How well do first-principles methods describe C5H9LuN2O8 (C2221)?

### Volume
| source | value | notes |
|---|---|---|
| r2SCAN+rVV10 | 9.87 Å³/atom | calculated |
| expt. | 10.09 Å³/atom | 293 K, diffraction |